Formula	Space group	System	experiment	Theory	Remark	Result
Ga₆AlPSb₆	Imm2	-	-	PET-OMAD-S (machine-learned potential)	-	B_0 52 GPa
TaW₆Mo	P4/mmm	-	-	HSE06 hybrid DFT	-	frequency of the lowest Γ-point optical mode (negative values denote imaginary frequencies) 133.1 1/cm
Hf2Ti2Al3	P6/mmm	+3% uniaxial strain along [1-100]	-	HSE06 hybrid DFT	-	near-Fermi-level density of states (DOS, window half-width ≈ 0.2 eV) 0.308 states/eV per atom
In₃GaSb₄Se₄Te₈	Pm	-	-	vdW-DF2	-	computed bandgap energy 0.00 eV
Ba4CaTe5	R-3m	+3% biaxial strain in the (0001) plane	-	PET-OMat-S (machine-learned potential)	-	strain energy per atom 10.30 meV per atom; half-trace of the in-plane stress tensor (compression negative) 1.272 GPa
Pt2Co3Si4	P3m1	-	-	PET-OMat-S (machine-learned potential)	-	arithmetic mean of the Voigt and Reuss shear moduli 24.16 GPa; Young's modulus (Voigt–Reuss–Hill average) 69.22 GPa; single-crystal elastic constant C11 200.1 GPa; single-crystal elastic constant C12 159.8 GPa; single-crystal elastic constant C13 156.7 GPa; single-crystal elastic constant C33 194.7 GPa
LiZr₃O₆	Cm	-	-	r2SCAN meta-GGA	-	atomic volume 12.6 Å3/atom
PtCo₄Ni₃	Pmm2	under biaxial strain of -1% in the (010) plane	-	GGA-PBEsol	-	atomic volume 11.0 Å3/atom
CuAgPtNiAl4	Pmmm	-	-	PET-OMat-S (machine-learned potential)	-	arithmetic mean of the Voigt and Reuss shear moduli 39.00 GPa; Young's modulus (Voigt–Reuss–Hill average) 106.9 GPa; ν (Hill average) 0.371; longitudinal sound velocity v_l (polycrystalline) 4.902 km s⁻¹; polycrystalline shear wave velocity 2.221 km s⁻¹; elastic Debye temperature θ_D 309.4 K
beta-BiFeO3	Pnma	at 2 GPa	-	PBEsol+DMFT	not the ground state	largest lasting magnetic moment of any d shell in the paramagnetic regime 4.691 Bohr magnetons; largest instantaneous d-electron local moment 4.719 Bohr magnetons
GaCl3	P-1	at 2 GPa	-	DSH	-	computed lowest direct bandgap 6.755 eV; median optical transition energy 12.53 eV
HoSe (holmium monoselenide)	I4/mmm	+3% axial strain along [100] at fixed cross-section	-	GAM	-	near-Fermi-level density of states (DOS, window half-width ≈ 0.4 eV) 3.699 states/eV per atom; maximum site-projected spin moment 3.086 Bohr magnetons
C₁₂H₁₂CrO₆	R3	external pressure of 1.5 GPa	-	r2SCAN+rVV10	-	computed lowest direct bandgap 3.607 eV
SrYMg₄Pt₂	Amm2	+2% [100] uniaxial strain	-	BEEF-vdW	-	near-Fermi-level density of states (DOS, window half-width ≈ 0.2 eV) 0.572 states/eV per atom
GaNF	C2/m	-	-	rVV10	-	computed lowest direct bandgap 3.110 eV
C2N2S3	Pnma	at 4 GPa	C2N2S3 (Pnma): a = 10.06, b = 12.715, c = 4.24 Å (diffraction, on the paper's own axes)	HSE06+D3	-	unit-cell edge length a 9.708 Å; lattice parameter b 12.06 Å; c-axis length 3.841 Å; ρ 2.189 g cm⁻³; mean NN distance 1.430 Å; minimum distance from S to its nearest neighbors 1.668 Å
La2ZnSi	P4/mmm	-	-	SevenNet-0 (machine-learned potential)	-	arithmetic mean of the Voigt and Reuss shear moduli 15.81 GPa; Young's modulus (Voigt–Reuss–Hill average) 42.95 GPa; single-crystal elastic constant C11 72.61 GPa; single-crystal elastic constant C12 27.96 GPa; single-crystal elastic constant C13 46.53 GPa; single-crystal elastic constant C33 72.59 GPa
NaSc₂AsO₆	R3	-	-	HLE17	-	effective mass of electrons 1.39 m_0
Pt₂Ni₃Al₅	P2/m	-2.4% [001] uniaxial strain	-	GGA-PBEsol	-	near-Fermi-level density of states (DOS, window half-width ≈ 0.2 eV) 0.352 states/eV per atom; strain energy per atom 2.278 meV per atom; uniaxial tensile stress (negative in compression) -2.201 GPa
Y₃Ni₂Zn₃	P6̄2m	-	-	MACE-MPA-0 (machine-learned potential)	-	formation energy -0.39 eV per atom
MgBeMn₄Se₆	P3m1	-	-	GGA-PBEsol	-	formation energy -0.41 eV per atom
NiCu8In5	Amm2	-	-	MACE-MPA-0 (machine-learned potential)	without LO-TO splitting	highest-frequency Γ mode without LO–TO splitting 189 1/cm
NbPt	Pmma	-	-	PBEsol+DMFT	-	largest lasting magnetic moment of any d shell in the paramagnetic regime 0.159 Bohr magnetons; largest instantaneous d-electron local moment 1.743 Bohr magnetons; quasi-particle mass in units of the bare band mass 1.128
CaTiPb₂O₆	P4mm	under biaxial strain of +0.75% in the (001) plane	-	PET-OMat-S (machine-learned potential)	doubtful: it relaxed to a cell whose proportions differ from the given one's by over 8%	strain energy per atom 0.729 meV per atom; half-trace of the in-plane stress tensor (compression negative) 1.006 GPa